Calculated properties

- W2O3S3 (space group Cmm2): rev-vdW-DF2 lattice constant a 7.167 Å, lattice constant b 8.984 Å, lattice constant c 5.782 Å, density 4.567 g/cm³, mean distance to the nearest neighbour 1.991 Å, shortest distance from O to its first shell of neighbours 1.724 Å
- AlB₃N₃P (space group Pmm2, No. 25): PBE+D3(BJ) lattice constant a 2.614 Å, lattice constant b 6.494 Å, lattice constant c 6.404 Å, density 2.023 g/cm³, mean distance to the nearest neighbour 1.496 Å
- BaPbTi₂O₆ (space group Pm, No. 6): PBEsol lattice constant a 3.942 Å, lattice constant b 5.627 Å, lattice constant c 5.671 Å, density 7.078 g/cm³, mean distance to the nearest neighbour 2.025 Å, β of the conventional cell 90.20 °
- PdNiAu2Sn4 (space group P-3m1), +2.4% biaxial strain in the (0001) plane: PBEsol lattice constant a 4.227 Å, lattice constant c 10.61 Å, density 10.46 g/cm³, mean distance to the nearest neighbour 2.661 Å, shortest distance from Sn to its first shell of neighbours 2.675 Å, longest distance from Sn to its first shell of neighbours 2.849 Å
- V₃Sb₂ (space group R-3m, No. 166), biaxially strained by -1% in the (0001) plane: r2SCAN lattice constant a 5.436 Å, lattice constant c 20.56 Å, density 7.505 g/cm³, mean distance to the nearest neighbour 2.643 Å, shortest distance from V to its first shell of neighbours 2.583 Å, longest distance from V to its first shell of neighbours 2.853 Å; vs measured: unstrained V3Sb2 (Fe3Sn2 type, R-3m): density = 7.27 g/cm³ (X-ray density, X-ray diffraction); unstrained V3Sb2 (R-3m): a = 5.554, c = 20.337 Å (295 K, powder XRD)
- HfZr2Ti3N6 (space group P3m1): PBE lattice constant a 3.134 Å, lattice constant c 15.26 Å, density 7.528 g/cm³, mean distance to the nearest neighbour 2.191 Å, shortest distance from Hf to its first shell of neighbours 2.225 Å, longest distance from Hf to its first shell of neighbours 2.225 Å
- Ba2SbVO6 (space group P4/mmm), no spin: PBE lattice constant a 4.138 Å, lattice constant c 8.246 Å, density 6.388 g/cm³, mean distance to the nearest neighbour 2.174 Å
- WC-type niobium(III) nitride: PBEsol lattice constant a 2.935 Å, lattice constant c 2.857 Å, density 8.331 g/cm³, mean distance to the nearest neighbour 2.216 Å; vs measured: a = 2.95 Å (WC type, Nb-rich limit of homogeneity range); NbN (fcc, Fm-3m): density = 8.4 g/cm³ (298 K)
- Pb₃S₂Se (space group Immm, No. 71), [100] axis strained uniaxially by -0.75%: PBEsol lattice constant a 4.186 Å, lattice constant b 5.980 Å, lattice constant c 12.72 Å, density 7.975 g/cm³, mean distance to the nearest neighbour 2.952 Å, shortest distance from Pb to its first shell of neighbours 2.939 Å
- Cs₂LiInCl₆ (space group R-3m, No. 166), biaxially strained by -0.8% in the (0001) plane: r2SCAN lattice constant a 7.277 Å, lattice constant c 36.42 Å, density 3.580 g/cm³, mean distance to the nearest neighbour 2.753 Å, shortest distance from In to its first shell of neighbours 2.524 Å, longest distance from In to its first shell of neighbours 2.529 Å; vs measured: unstrained Cs2LiInCl6 (R-3m): a = 7.318, c = 36.24 Å (diffraction)
- PtAuSn₈ (space group C222, No. 21), biaxially strained by +1.2% in the (010) plane: PBE lattice constant a 6.714 Å, lattice constant b 11.66 Å, lattice constant c 6.643 Å, density 8.565 g/cm³, mean distance to the nearest neighbour 2.853 Å, shortest distance from Au to its first shell of neighbours 2.936 Å
- A15 Mo₃Al: r2SCAN lattice constant a 4.950 Å, density 8.619 g/cm³, mean distance to the nearest neighbour 2.548 Å, shortest distance from Al to its first shell of neighbours 2.767 Å, longest distance from Al to its first shell of neighbours 2.767 Å; vs measured: a = 4.95 Å (A15), density = 8.619 g/cm³ (X-ray)
- WMo₃S₈ (space group Pmm2, No. 25), biaxially strained by -1% in the (010) plane: PBE+D3(BJ) lattice constant a 3.119 Å, lattice constant b 12.13 Å, lattice constant c 5.403 Å, density 5.916 g/cm³, mean distance to the nearest neighbour 2.394 Å, shortest distance from W to its first shell of neighbours 2.394 Å
- HfWO₅ (space group Pmn2₁, No. 31): LDA lattice constant a 3.812 Å, lattice constant b 3.871 Å, lattice constant c 13.13 Å, density 7.585 g/cm³, mean distance to the nearest neighbour 1.885 Å, shortest distance from W to its first shell of neighbours 1.779 Å
- Mo₂Se₃Te (space group Imm2, No. 44), biaxially strained by +1.5% in the (010) plane: PBE+D3(BJ) lattice constant a 3.383 Å, lattice constant b 25.91 Å, lattice constant c 5.848 Å, density 7.210 g/cm³, mean distance to the nearest neighbour 2.569 Å, shortest distance from Se to its first shell of neighbours 2.528 Å
- γ-copper monobromide: PBE lattice constant a 5.745 Å, density 5.024 g/cm³, mean distance to the nearest neighbour 2.488 Å; vs measured: a = 5.68 Å (cubic), density = 5.26 g/cm³ (γ, X-ray density)